DFT results

PuCl3 (space group P63/mmc) by SevenNet-l3i5 (machine-learned potential) → volume 24 Å³/atom [experiment: PuCl3 (P63/m): volume = 24.99 Å³/atom (diffraction)]
Mg2SiO4 (dimagnesium silicate) (space group P-3m1, #164), -1.5% uniaxial strain along [1-100] by r2SCAN meta-GGA → mean transverse strain 0.391 %